Crystal; Symmetry; Functional; Result; measured
V2CuAl; P4/mmm; r2SCAN; "modulus of the copper nuclear quadrupole coupling e²Qq/h 28.3 MHz; maximum copper nuclear quadrupole resonance (NQR) frequency 14.2 MHz; electric field gradient Vzz at Al -2.18 ×10²¹ V/m²; EFG asymmetry parameter η at the Al site 0.00; modulus of the aluminum nuclear quadrupole coupling e²Qq/h 7.74 MHz; maximum aluminum nuclear quadrupole resonance (NQR) frequency 2.32 MHz"; -
orthorhombic AlZnCuNb; #47; r2SCAN; "modulus of the copper nuclear quadrupole coupling e²Qq/h 25.5 MHz; maximum copper nuclear quadrupole resonance (NQR) frequency 12.9 MHz; electric field gradient Vzz at Zn 5.66 ×10²¹ V/m²; EFG asymmetry parameter η at the Zn site 0.00; modulus of the zinc nuclear quadrupole coupling e²Qq/h 16.7 MHz; maximum zinc nuclear quadrupole resonance (NQR) frequency 5.01 MHz"; -
MnTi3S6; P-31c; r2SCAN; "modulus of the sulfur nuclear quadrupole coupling e²Qq/h 3.94 MHz; maximum sulfur nuclear quadrupole resonance (NQR) frequency 2.00 MHz"; -
V5CrGe2; P-4m2; r2SCAN; "modulus of the germanium nuclear quadrupole coupling e²Qq/h 5.52 MHz; maximum germanium nuclear quadrupole resonance (NQR) frequency 0.887 MHz"; -
tetragonal Al2Ag2Y; #139; r2SCAN; "modulus of the aluminum nuclear quadrupole coupling e²Qq/h 2.81 MHz; maximum aluminum nuclear quadrupole resonance (NQR) frequency 0.842 MHz"; -
TlAgBaF6; P312; r2SCAN; "modulus of the barium nuclear quadrupole coupling e²Qq/h 7.11 MHz; maximum barium nuclear quadrupole resonance (NQR) frequency 3.56 MHz; electric field gradient Vzz at F 8.38 ×10²¹ V/m²; EFG asymmetry parameter η at the F site 0.52"; -
tetragonal Tl6SI4; #128; r2SCAN+rVV10; "modulus of the iodine nuclear quadrupole coupling e²Qq/h 106 MHz; maximum iodine nuclear quadrupole resonance (NQR) frequency 30.9 MHz"; -
tetragonal Bi2Sc2La2P; #139; r2SCAN+rVV10; "modulus of the scandium nuclear quadrupole coupling e²Qq/h 50.7 MHz; maximum scandium nuclear quadrupole resonance (NQR) frequency 10.8 MHz; electric field gradient Vzz at Bi -3.13 ×10²¹ V/m²; EFG asymmetry parameter η at the Bi site 0.00; modulus of the bismuth nuclear quadrupole coupling e²Qq/h 32.0 MHz; maximum bismuth nuclear quadrupole resonance (NQR) frequency 5.33 MHz"; -
monoclinic NbSrSi2O7; #5; r2SCAN; "modulus of the niobium nuclear quadrupole coupling e²Qq/h 38.1 MHz; maximum niobium nuclear quadrupole resonance (NQR) frequency 6.35 MHz; electric field gradient Vzz at Si -3.33 ×10²¹ V/m²; EFG asymmetry parameter η at the Si site 0.42"; -
monoclinic RuSrO3; #12; r2SCAN; "modulus of the ruthenium nuclear quadrupole coupling e²Qq/h 95.3 MHz; maximum ruthenium nuclear quadrupole resonance (NQR) frequency 27.9 MHz"; -
tetragonal AlMoO9P2; #130; r2SCAN+U; "modulus of the molybdenum nuclear quadrupole coupling e²Qq/h 11.5 MHz; maximum molybdenum nuclear quadrupole resonance (NQR) frequency 3.46 MHz; electric field gradient Vzz at P -0.60 ×10²¹ V/m²; EFG asymmetry parameter η at the P site 0.99"; -
monoclinic VFeTlS3; #11; r2SCAN; "modulus of the vanadium nuclear quadrupole coupling e²Qq/h 3.82 MHz; maximum vanadium nuclear quadrupole resonance (NQR) frequency 0.783 MHz"; -
TiIrPtAl; I-4m2; r2SCAN; "modulus of the aluminum nuclear quadrupole coupling e²Qq/h 2.20 MHz; maximum aluminum nuclear quadrupole resonance (NQR) frequency 0.660 MHz"; -
rhombohedral CuKF6; #166; r2SCAN; "modulus of the copper nuclear quadrupole coupling e²Qq/h 0.781 MHz; maximum copper nuclear quadrupole resonance (NQR) frequency 0.391 MHz; electric field gradient Vzz at F 30.9 ×10²¹ V/m²; EFG asymmetry parameter η at the F site 0.03"; -
tetragonal RuFe2Ta; #99; r2SCAN; "modulus of the ruthenium nuclear quadrupole coupling e²Qq/h 30.8 MHz; maximum ruthenium nuclear quadrupole resonance (NQR) frequency 9.24 MHz"; -
monoclinic MgCaSi2O6; #15; r2SCAN; "modulus of the magnesium nuclear quadrupole coupling e²Qq/h 17.9 MHz; maximum magnesium nuclear quadrupole resonance (NQR) frequency 5.34 MHz; electric field gradient Vzz at Si -3.20 ×10²¹ V/m²; EFG asymmetry parameter η at the Si site 0.21"; quadrupole coupling 2.1 MHz (for Mg, for ²⁵Mg, by magic-angle-spinning NMR, on a powder)
monoclinic ZrLi2F6; #15; r2SCAN; "modulus of the zirconium nuclear quadrupole coupling e²Qq/h 38.9 MHz; maximum zirconium nuclear quadrupole resonance (NQR) frequency 11.3 MHz"; -
tetragonal ScLa; #123; r2SCAN; "modulus of the scandium nuclear quadrupole coupling e²Qq/h 7.89 MHz; maximum scandium nuclear quadrupole resonance (NQR) frequency 1.69 MHz"; -
rhombohedral GaIn2Pd4La; #166; r2SCAN; "modulus of the indium nuclear quadrupole coupling e²Qq/h 151 MHz; maximum indium nuclear quadrupole resonance (NQR) frequency 25.2 MHz; electric field gradient Vzz at Ga 0.05 ×10²¹ V/m²; EFG asymmetry parameter η at the Ga site 0.00; modulus of the gallium nuclear quadrupole coupling e²Qq/h 0.226 MHz; maximum gallium nuclear quadrupole resonance (NQR) frequency 0.113 MHz"; -
monoclinic BiPd4As; #11; r2SCAN; "modulus of the arsenic nuclear quadrupole coupling e²Qq/h 68.6 MHz; maximum arsenic nuclear quadrupole resonance (NQR) frequency 38.4 MHz"; -
rhombohedral AlZn2PdSc4; #166; r2SCAN; "modulus of the zinc nuclear quadrupole coupling e²Qq/h 1.30 MHz; maximum zinc nuclear quadrupole resonance (NQR) frequency 0.389 MHz; electric field gradient Vzz at Al -0.52 ×10²¹ V/m²; EFG asymmetry parameter η at the Al site 0.00; modulus of the aluminum nuclear quadrupole coupling e²Qq/h 1.84 MHz; maximum aluminum nuclear quadrupole resonance (NQR) frequency 0.551 MHz"; -
monoclinic RuCoSr2O6; #12; r2SCAN+U; "modulus of the cobalt nuclear quadrupole coupling e²Qq/h 121 MHz; maximum cobalt nuclear quadrupole resonance (NQR) frequency 26.0 MHz; electric field gradient Vzz at Ru 4.90 ×10²¹ V/m²; EFG asymmetry parameter η at the Ru site 0.30; modulus of the ruthenium nuclear quadrupole coupling e²Qq/h 54.5 MHz; maximum ruthenium nuclear quadrupole resonance (NQR) frequency 16.1 MHz"; -
monoclinic CuAs2F8; #12; r2SCAN+U+rVV10; "modulus of the arsenic nuclear quadrupole coupling e²Qq/h 184 MHz; maximum arsenic nuclear quadrupole resonance (NQR) frequency 94.0 MHz"; -
hexagonal AlIr3Zr2; #194; r2SCAN; "modulus of the aluminum nuclear quadrupole coupling e²Qq/h 9.66 MHz; maximum aluminum nuclear quadrupole resonance (NQR) frequency 2.90 MHz"; -
tetragonal NiMgLaSi2; #119; r2SCAN; "modulus of the magnesium nuclear quadrupole coupling e²Qq/h 2.21 MHz; maximum magnesium nuclear quadrupole resonance (NQR) frequency 0.662 MHz; electric field gradient Vzz at Ni 0.28 ×10²¹ V/m²; EFG asymmetry parameter η at the Ni site 0.00; modulus of the nickel nuclear quadrupole coupling e²Qq/h 1.10 MHz; maximum nickel nuclear quadrupole resonance (NQR) frequency 0.548 MHz"; -
tetragonal InAuMg2La; #107; r2SCAN; "modulus of the magnesium nuclear quadrupole coupling e²Qq/h 3.03 MHz; maximum magnesium nuclear quadrupole resonance (NQR) frequency 0.844 MHz; electric field gradient Vzz at In 1.60 ×10²¹ V/m²; EFG asymmetry parameter η at the In site 0.00; modulus of the indium nuclear quadrupole coupling e²Qq/h 29.9 MHz; maximum indium nuclear quadrupole resonance (NQR) frequency 4.99 MHz"; -
monoclinic Zn(NO3)2·2H2O; #14; r2SCAN+rVV10; "modulus of the nitrogen nuclear quadrupole coupling e²Qq/h 0.465 MHz; maximum nitrogen nuclear quadrupole resonance (NQR) frequency 0.411 MHz"; -
tetragonal CoNbSi; #129; r2SCAN; "modulus of the cobalt nuclear quadrupole coupling e²Qq/h 14.0 MHz; maximum cobalt nuclear quadrupole resonance (NQR) frequency 3.00 MHz; electric field gradient Vzz at Si -0.15 ×10²¹ V/m²; EFG asymmetry parameter η at the Si site 0.00"; -
AgZn2AlO4; I-42m; r2SCAN; "modulus of the oxygen nuclear quadrupole coupling e²Qq/h 2.04 MHz; maximum oxygen nuclear quadrupole resonance (NQR) frequency 0.555 MHz"; -
C6H4BrHgNO2; C2/c; r2SCAN+rVV10; "modulus of the bromine nuclear quadrupole coupling e²Qq/h 202 MHz; maximum bromine nuclear quadrupole resonance (NQR) frequency 108 MHz"; -
tetragonal Pd2UGe2; #139; r2SCAN; "modulus of the germanium nuclear quadrupole coupling e²Qq/h 26.2 MHz; maximum germanium nuclear quadrupole resonance (NQR) frequency 4.36 MHz"; -
BaSr2Al6; P6/mmm; r2SCAN; "modulus of the strontium nuclear quadrupole coupling e²Qq/h 7.43 MHz; maximum strontium nuclear quadrupole resonance (NQR) frequency 1.24 MHz; electric field gradient Vzz at Al 2.06 ×10²¹ V/m²; EFG asymmetry parameter η at the Al site 0.35; modulus of the aluminum nuclear quadrupole coupling e²Qq/h 7.30 MHz; maximum aluminum nuclear quadrupole resonance (NQR) frequency 2.14 MHz"; -